DFT results

Formula; Space group; Case; measured; Method; Remark; Result
tetragonal Ni4Mn4NbAs4; I4/m, tetragonal; -; -; GGA-PBE; -; "cell length a 10.04 Å; lattice parameter c 3.557 Å"
orthorhombic PbZrSr2O6; Pmm2, orthorhombic; -; -; GGA-PBE; -; effective mass of electrons 0.30 m_e
Fe; I4/mmm; +2.4% biaxial strain in the (001) plane; Fe (bct, I4/mmm): saturation moment per atom 2.2 μB (40 K, 0.8 nm film on MgO(001), Au capped, polarised neutron reflection); GGA-PBE; -; magnetization M 0.00 Bohr magnetons per atom
hexagonal ZrHfN2; P-6m2, hexagonal; +3.6% [0001] uniaxial strain; -; GGA-PBEsol; -; volume per atom 11.8 Å³ per atom
trigonal Ti5S2Se8; P-3m1, trigonal; in the unit cell of Hf5S2Se8; -; PBE+D3(BJ); doubtful; average DOS within approximately ±0.4 eV of the Fermi level 0.324 states/eV per atom
rhombohedral NbTaAg2O6; R-3, rhombohedral; -; -; WC; -; volume per atom 12.0 Å³ per atom
rhombohedral Zr3HfN4; R-3m, rhombohedral; -2.25% [0001] uniaxial strain; -; AM05; -; average DOS within approximately ±0.2 eV of the Fermi level 0.291 states/eV per atom
MoWS4; -; freestanding sheet, under an in-plane biaxial strain of +1%; -; Stillinger-Weber (force field); -; lowest zone-centre optic mode frequency (negative when imaginary) 140.7 cm-1
Nb4Ta2C3; C2/m; -; -; GGA-PBE; -; computed E_gap 0.00 eV
hexagonal Ga2NP; P-6m2, hexagonal; -; -; r²SCAN; -; computed E_gap 0.00 eV
monoclinic Co2Fe; C2/m, monoclinic; -0.75% [001] uniaxial strain; -; GGA-PBEsol; -; "cell length a 10.88 Å; b-axis lattice constant 2.465 Å; lattice parameter c 4.890 Å; calculated density 9.036 g/cm^3; average nearest-neighbor distance ⟨dNN⟩ 2.418 Å; smallest first-neighbour distance of cobalt 2.387 Å"
wurtzite-derived β-GaCuO2; -; -1.5% (100) biaxial strain; "GaCuO2 (Pna21): a = 5.46, b = 6.61, c = 5.274 Å (293 K, synchrotron powder X-ray diffraction, on the paper's own axes); unstrained GaCuO2 (R-3m): density 6.034 g/cm³ (X-ray)"; GGA-PBEsol; -; "cell length a 5.442 Å; b-axis lattice constant 6.348 Å; lattice parameter c 5.342 Å; calculated density 5.948 g/cm^3; average nearest-neighbor distance ⟨dNN⟩ 1.872 Å; smallest first-neighbour distance of oxygen 1.850 Å"
monoclinic Ge2Sn3SiN8; Pm, monoclinic; -0.75% (100) biaxial strain; -; GGA-PBE; -; volume per atom 14.3 Å³ per atom
AgYS2; R-3m; -; -; GGA-PBEsol; -; computed E_gap 1.85 eV
trigonal In3PAs2; P3m1, trigonal; -1% [0001] uniaxial strain; -; GFN1-xTB (tight binding); -; "strain energy 0.544 meV/atom; uniaxial stress (+ tensile, − compressive) -0.614 GPa"
tetragonal MoZrHfN3; I4mm, tetragonal; -; -; MACE-MPA-0 (machine-learned potential); -; "Hill shear modulus 108.1 GPa; Hill-averaged Young's modulus 288.4 GPa; c11 453.2 GPa; c12 249.5 GPa; c13 190.5 GPa; c33 439.9 GPa"
tetragonal BiLi; P4/mmm, tetragonal; -; -; revPBE; -; volume per atom 24.9 Å³ per atom
trigonal GaYN2; P3m1, trigonal; -; -; SevenNet-l3i5 (machine-learned potential); -; K0 124 GPa
Ta3Ir2Co6Al; Cm; -; -; PET-OMat-S (machine-learned potential); -; formation enthalpy -0.25 eV per atom
rhombohedral In3GaAs4; R3m, rhombohedral; -; -; GGA-PBEsol; -; volume per atom 27.4 Å³ per atom
Hf2SeTe3; P3m1; -; -; HSE; -; computed E_gap 0.00 eV
trigonal TiSiC2; P3m1, trigonal; -; -; GGA-PBEsol; -; "Hill shear modulus 80.43 GPa; Hill-averaged Young's modulus 211.8 GPa; c11 345.4 GPa; c12 114.5 GPa; c13 112.7 GPa"
tetragonal Al4AsSb3; I-42m, tetragonal; -; -; revPBE; -; computed E_gap 1.14 eV
GeSi2O6; C2; +3.6% biaxial strain in the (010) plane, other dimensions held; -; LDA; -; "strain energy 12.60 meV/atom; mean in-plane normal stress in the tension-positive convention 4.359 GPa"